{"compound": "CaLaIr₄", "space_group": "No. 166", "method": "DFT (r2SCAN)", "K0 [GPa]": 183}
{"compound": "Rb₂KUF₆", "space_group": "No. 14", "method": "DFT (r2SCAN)", "D_calc [g cm⁻³]": 4.43, "cohesive energy of the solid [eV/atom]": 4.64}
{"compound": "LiNb₂O₅(OH)", "space_group": "No. 1", "method": "r2SCAN+rVV10", "computed VBM–CBM gap [eV]": 3.26}
{"compound": "KCuGaF6", "space_group": "P-421m", "method": "r2SCAN+rVV10", "V/N [Å³ per atom]": 13.4, "observed": "KCuGaF6 (P21/c): volume = 13.52 Å³/atom (diffraction)"}
{"compound": "Sr₂PaN₂", "space_group": "No. 164", "method": "vdW-DF-cx", "ΔEf [eV/atom]": -1.14}
{"compound": "LiBaP", "space_group": "P63/mmc", "method": "LAK", "D_calc [g cm⁻³]": 3.72, "energy relative to the most stable decomposition products [meV atom⁻¹]": -44}
{"compound": "EuGa", "space_group": "Pm-3m", "method": "DFT (PBE)", "maximum local magnetic moment [μ_B]": 6.77, "net magnetization [T]": 0.00, "absolute value of the spin polarization at EF [%]": 0.0, "E(lowest non-FM order) − E(FM) [meV per magnetic atom]": -12}
{"compound": "LiBeOF", "space_group": "No. 164", "method": "hybrid DFT (HSE06)", "computed Eg^dir [eV]": 9.71}
{"compound": "Lu2Zr2BS3", "space_group": "P-3m1", "method": "DFT (PBE)", "K0 [GPa]": 116}
{"compound": "BaPa₂O₆", "space_group": "No. 164", "method": "r2SCANh", "computed VBM–CBM gap [eV]": 4.53}
{"compound": "CrAlSi", "space_group": "No. 123", "method": "DFT (r2SCAN)", "maximum local magnetic moment [μ_B]": 2.18, "net magnetization [T]": 0.00, "absolute value of the spin polarization at EF [%]": 66, "E(lowest non-FM order) − E(FM) [meV per magnetic atom]": -16}
{"compound": "Si2O3ClF", "space_group": "P1", "method": "hybrid DFT (HSE06)", "computed VBM–CBM gap [eV]": 7.57}
{"compound": "LiFeO₂", "space_group": "No. 4", "method": "r2SCAN+U", "maximum local magnetic moment [μ_B]": 3.72, "net magnetization [T]": 0.00, "E(lowest non-FM order) − E(FM) [meV per magnetic atom]": -261.6, "observed": "LiFeO2 (tetragonal, I41/amd): ordered moment = 4.5 μB (for Fe, 77 K)"}
{"compound": "LaAu3O6", "space_group": "P-3m1", "method": "DFT (r2SCAN)", "V/N [Å³ per atom]": 15.3}
{"compound": "Hf₂(CN₂)N₂", "space_group": "No. 71", "method": "DFT (r2SCAN)", "V/N [Å³ per atom]": 14.7}
{"compound": "CuZnGa₄S₈", "space_group": "No. 1", "method": "DFT (r2SCAN)", "V/N [Å³ per atom]": 20.7}
{"compound": "NaLi₂As", "space_group": "No. 186", "method": "r2SCAN+rVV10", "computed VBM–CBM gap [eV]": 1.41}
{"compound": "Ag₃VO₄", "space_group": "No. 15", "method": "r2SCAN+rVV10", "net spin moment [μ_B/atom]": 0.00}
{"compound": "KFeSe₂", "space_group": "No. 14", "method": "DFT (r2SCAN)", "net spin moment [μ_B/atom]": 0.00}
{"compound": "HgF₂", "space_group": "No. 129", "method": "vdW-DF-cx", "ΔEf [eV/atom]": -1.40, "observed": "HgF2 (cubic, Fm-3m): formation enthalpy = -421 kJ/mol"}
{"compound": "Y₃IrPd₂Tl₃", "space_group": "No. 189", "method": "DFT (r2SCAN)", "net spin moment [μ_B/atom]": 0.00}
{"compound": "Zr₂Co₂In", "space_group": "No. 127", "method": "DFT (r2SCAN)", "net spin moment [μ_B/atom]": 0.00}
{"compound": "pyrophanite (MnTiO3)", "space_group": "R-3", "system": "double counting: following, kelvin: 600", "method": "PBEsol+DMFT at 600 K, paramagnetic", "largest long-lived local moment along one axis in paramagnetic DMFT [μ_B]": 4.8, "largest single-axis instantaneous local moment from dynamical mean-field theory [μ_B]": 4.84}
{"compound": "FeSi", "space_group": "No. 14", "method": "DFT (r2SCAN)", "computed VBM–CBM gap [eV]": 0.00, "observed": "FeSi (B20 cubic chiral, P213): band gap = 0.06 eV (single crystal, electrical resistivity)"}